Calculated properties

Experiment gives TiPbO3 (P4mm) a density of 7.9 g/cm³ (single crystal). TiPbO<sub>3</sub> [Amm2, #38] was studied in GGA-PBE, where its lattice parameter along the a axis equals 3.913 Å, its lattice parameter b equals 5.694 Å, its lattice parameter c equals 5.852 Å, its density equals 7.719 g/cm3 and its avg. NN distance r<sub>NN</sub> equals 1.986 Å. Within PBE+D3(BJ), Re<sub>2</sub>Nb<sub>2</sub>Se<sub>7</sub>Te [Pm, #6] (+1.5% biaxial strain in the (001) plane) is found to have a lattice parameter along the a axis of 6.068 Å, a lattice parameter b of 3.343 Å, a lattice parameter c of 12.50 Å, a density of 8.110 g/cm3, an avg. NN distance r<sub>NN</sub> of 2.567 Å and a shortest center-to-vertex distance in the Se coordination polyhedron of 2.473 Å. Measurements on K4ZnP2 (R-3m) find a = 5.664, c = 26.101 Å (diffraction). rhombohedral K4ZnP2 [R-3m] was studied in GGA-PBEsol, where its lattice parameter along the a axis equals 5.577 Å, its lattice parameter c equals 25.91 Å, its density equals 2.025 g/cm3, its avg. NN distance r<sub>NN</sub> equals 2.809 Å, its shortest center-to-vertex distance in the Zn coordination polyhedron equals 2.195 Å and its distance from zinc to the furthest atom in its first coordination sphere equals 2.195 Å. In the lab, Au2P3 (C2/m) shows a = 5.863, b = 14.439, c = 4.674 Å (X-ray diffraction, on the paper's own axes). Au<sub>2</sub>P<sub>3</sub> [C2/m, #12] (at 3 GPa) was studied in GGA-PBE, where its lattice parameter along the a axis equals 5.862 Å, its lattice parameter b equals 14.49 Å, its lattice parameter c equals 4.686 Å, its density equals 8.581 g/cm3, its avg. NN distance r<sub>NN</sub> equals 2.260 Å and its shortest center-to-vertex distance in the Au coordination polyhedron equals 2.343 Å. Within GGA-PBE, Ni<sub>12</sub>Tb<sub>2</sub>As<sub>7</sub> [P-6, #174] is found to have a lattice parameter along the a axis of 9.347 Å and a lattice parameter c of 3.843 Å. Mg<sub>3</sub>H<sub>4</sub>O<sub>5</sub> [P-3m1, #164] was studied in rev-vdW-DF2, where its lattice parameter along the a axis equals 3.099 Å, its lattice parameter c equals 12.03 Å, its density equals 2.603 g/cm3 and its avg. NN distance r<sub>NN</sub> equals 1.347 Å. Sn7C4Ge3 [R3m] (at 3 GPa) was studied in GGA-PBEsol, where its lattice parameter along the a axis equals 3.434 Å, its lattice parameter c equals 81.02 Å, its density equals 6.603 g/cm3, its avg. NN distance r<sub>NN</sub> equals 2.323 Å and its average distance from the Sn site to its first coordination shell equals 2.300 Å. When NiGe (Pnma) is measured, a = 5.381, b = 3.428, c = 5.811 Å (on the paper's own axes). orthorhombic NiGe [Pnma] (+0.8% biaxial strain in the (001) plane) was studied in GGA-PBE, where its lattice parameter along the a axis equals 5.450 Å, its lattice parameter b equals 3.505 Å, its lattice parameter c equals 5.778 Å, its density equals 7.903 g/cm3, its avg. NN distance r<sub>NN</sub> equals 2.358 Å and its shortest center-to-vertex distance in the Ni coordination polyhedron equals 2.358 Å. Within GGA-PBE, Al<sub>8</sub>In<sub>8</sub>Ir<sub>7</sub>Cr<sub>6</sub> [Fmm2, #42] is found to have a lattice parameter along the a axis of 12.72 Å, a lattice parameter b of 12.72 Å and a lattice parameter c of 12.60 Å. Pb<sub>2</sub>SnSiGe<sub>4</sub> [Amm2, #38] (-1.5% biaxial strain in the (010) plane) was studied in r²SCAN, where its lattice parameter along the a axis equals 4.222 Å, its lattice parameter b equals 8.649 Å, its lattice parameter c equals 12.09 Å, its density equals 6.410 g/cm3, its avg. NN distance r<sub>NN</sub> equals 2.543 Å and its shortest center-to-vertex distance in the Sn coordination polyhedron equals 2.590 Å. Within PBE+D3(BJ), TiSn3S4Se4 [P3m1] is found to have a lattice parameter along the a axis of 3.680 Å, a lattice parameter c of 23.61 Å, a density of 5.087 g/cm3, an avg. NN distance r<sub>NN</sub> of 2.599 Å, a shortest center-to-vertex distance in the Sn coordination polyhedron of 2.582 Å and a distance from tin to the furthest atom in its first coordination sphere of 2.687 Å. Hf2Zr2SnS10 [P-3m1] (-0.75% biaxial strain in the (0001) plane) was studied in PBE+D3(BJ), where its lattice parameter along the a axis equals 3.600 Å, its lattice parameter c equals 28.82 Å, its density equals 5.023 g/cm3, its avg. NN distance r<sub>NN</sub> equals 2.548 Å, its shortest center-to-vertex distance in the Hf coordination polyhedron equals 2.540 Å and its distance from hafnium to the furthest atom in its first coordination sphere equals 2.541 Å. GaInS<sub>3</sub> [R32, #155] was studied in GGA-PBEsol, where its lattice parameter along the a axis equals 6.364 Å, its lattice parameter c equals 17.04 Å, its density equals 4.679 g/cm3 and its avg. NN distance r<sub>NN</sub> equals 2.474 Å. InAl<sub>2</sub>Ga<sub>3</sub>N<sub>3</sub>P<sub>3</sub> [P31m, #157] (-1.5% biaxial strain in the (11-20) plane) was studied in GGA-PBE, where its lattice parameter along the a axis equals 6.123 Å, its lattice parameter c equals 5.831 Å, its density equals 4.443 g/cm3, its avg. NN distance r<sub>NN</sub> equals 2.081 Å, its shortest center-to-vertex distance in the N coordination polyhedron equals 1.974 Å and its distance from nitrogen to the furthest atom in its first coordination sphere equals 2.011 Å. Within LDA, NbTa<sub>3</sub>C<sub>4</sub> [R-3m, #166] (+3% biaxial strain in the (0001) plane) is found to have a lattice parameter along the a axis of 3.223 Å, a lattice parameter c of 29.98 Å, a density of 12.63 g/cm3, an avg. NN distance r<sub>NN</sub> of 2.237 Å, a shortest center-to-vertex distance in the Ta coordination polyhedron of 2.230 Å and a distance from tantalum to the furthest atom in its first coordination sphere of 2.244 Å. Within GGA-PBEsol, MoV<sub>2</sub>NbO<sub>6</sub> [R3, #146] (remark: doubtful) is found to have a lattice parameter along the a axis of 4.827 Å, a lattice parameter c of 15.23 Å, a density of 6.270 g/cm3 and an avg. NN distance r<sub>NN</sub> of 2.003 Å.